Simulation summary

Calculations on RhGe [Pnma] with revPBE yield an energy of formation of -0.52 eV/atom. Experimentally, RhGe (Pnma) has a formation enthalpy of -110 kJ/mol (by direct synthesis calorimetry).

With vdW-DF2, we obtain for In4Te3 [Pnnm] a volume of 38.7 Å³/atom. Measurements on it find a volume of 31.62 Å³/atom (diffraction).